At the HSE level, MnPdPt2O6 (Cmmm) (remark: not the ground state) shows a ΔEf of -0.88 eV/atom.
According to r²SCAN, AsGa2N (P3m1) has a mean atomic volume of 16.7 Å³ per atom.
According to MS0, Cu4YZn2 (I4/mmm) has an electronic DOS in a window of about ±0.2 eV centered on the Fermi energy of 0.451 states/eV per atom.
At the LDA level, BaIr2Sb2 (I4/mmm) (remark: without LO-TO splitting) shows a top zone-centre optical mode of 208 1/cm.
Measurements on unstrained InN (P63mc) find a band gap of 0.7 eV (photoluminescence). At the HSE level, w-InN (uniaxial strain ∥ [11-20]: -2.4%) shows a calculated band-gap energy of 0.67 eV.
At the r²SCAN level, AlGaSSe (Pm) (remark: doubtful: it includes the strain energy of another functional's geometry) shows an energy of mixing ΔE_mix (reference states: Ga2SeS and Al2SeS, both in space group P2/m) of -24.23 meV atom⁻¹.
According to HSE, C2GaInMn6 (Fm-3m) has an electronic DOS in a window of about ±0.2 eV centered on the Fermi energy of 0.167 states/eV per atom, a spin polarization near the Fermi level of 30.12 % and a maximum spin magnetic moment on a single atom of 3.882 μB.
According to vdW-DF3-opt1, NiSiTa (F-43m) (at a pressure of 20 GPa) has a mean atomic volume of 13.7 Å³ per atom.
At the r2SCANh level, CaO4S (Pmn21) shows a calculated band-gap energy of 7.68 eV.
According to PBEsol on HSE06 bands+SOC, AlBP2 (P3m1) has an electron mobility (directional average, 300 K) of 650.7 cm²/Vs, a μe in the basal plane at 300 K of 591.0 cm²/Vs, an electron mobility (∥ c, 300 K) of 770.2 cm²/Vs, a direction-averaged hole drift mobility at 300 K of 300.7 cm²/Vs, a μh,ab (300 K) of 361.1 cm²/Vs and a hole mobility parallel to c at T = 300 K of 179.9 cm²/Vs.
At the GGA-PBEsol level, Ni2RuW (I-4m2) shows a bulk resistivity × MFP, directional mean of 9.848 10⁻¹⁶ Ω m², a ρλ figure of merit for basal-plane transport of 11.41 10⁻¹⁶ Ω m², a ρλ product along [001] of 7.728 10⁻¹⁶ Ω m², a polycrystalline Poisson's ratio ν (Hill average) of 0.323, a longitudinal sound velocity vl (polycrystalline) of 5.797 km/s and a polycrystalline transverse sound velocity of 2.967 km/s.
At the HSE level, NiPd3Ag (C2/c) shows a ΔEf of -0.15 eV/atom.
According to B3LYP, SrO2 (Cmcm) has a calculated band-gap energy of 4.69 eV.
At the HSE level, AlBGa3P5 (R3m) (remark: doubtful: it includes the strain energy of another functional's geometry) shows a ΔEf of -0.38 eV/atom.
At the r²SCAN level, AuInZr (F-43m) ((111) biaxial strain, ε = -1.5%) shows an energy relative to the unstrained structure of 7.351 meV atom⁻¹ and an average in-plane stress (σxx + σyy)/2 (tensile > 0) of -3.546 GPa.
At the PBEsol on HSE06 bands+SOC level, MgNOSc (P4/mmm) (uniaxial strain ∥ [001]: -2.4%) (remark: doubtful) shows an electron mobility parallel to the applied stress at 300 K of 53.73 cm²/Vs, a direction-averaged hole drift mobility at 300 K of 265.9 cm²/Vs, a μh along the stress axis at 300 K of 41.77 cm²/Vs and a mean transverse hole mobility μh (⊥ loading axis, T = 300 K) of 378.0 cm²/Vs.
At the GGA-PBEsol level, AgAu2Cu (Immm) shows a polycrystalline Poisson's ratio ν (Hill average) of 0.410, a longitudinal sound velocity vl (polycrystalline) of 3.632 km/s, a polycrystalline transverse sound velocity of 1.421 km/s and a Debye temperature from elastic wave velocities of 192.1 K.
According to r²SCAN, GeHf (Pnma) has an electronic DOS in a window of about ±0.4 eV centered on the Fermi energy of 0.264 states/eV per atom.
According to PET-OMat-S (machine-learned potential), HgTlCl (P4/nmm) has a mean atomic volume of 33.5 Å³ per atom.
At the MACE-MPA-0 (machine-learned potential) level, IrMnPtV (Pmmm) shows a Hill shear modulus of 132.8 GPa, a Hill Young's modulus EH of 331.8 GPa, a polycrystalline Poisson's ratio ν (Hill average) of 0.249, a longitudinal sound velocity vl (polycrystalline) of 5.216 km/s, a polycrystalline transverse sound velocity of 3.017 km/s and a Debye temperature from elastic wave velocities of 413.4 K.
When AlCuO2 (R-3m) is measured, the volume is 10.04 Å³/atom (diffraction). According to LDA, 3R-AlCuO2 has a mean atomic volume of 9.6 Å³ per atom.
According to rMS-RPBEl, Al2BaGaInSr (Imm2) has an electronic DOS in a window of about ±0.4 eV centered on the Fermi energy of 0.331 states/eV per atom.
According to r²SCAN, ScIn2AlN4 (Cmmm) (at 3 GPa) has a min. optical phonon freq. at Γ (imag. as negative) of 104.1 1/cm.
At the optB88-vdW level, InNb2S8Sc (P2) (remark: doubtful: the gap is so narrow that the bands may be crossed or inverted) shows a calculated band-gap energy of 0.14 eV.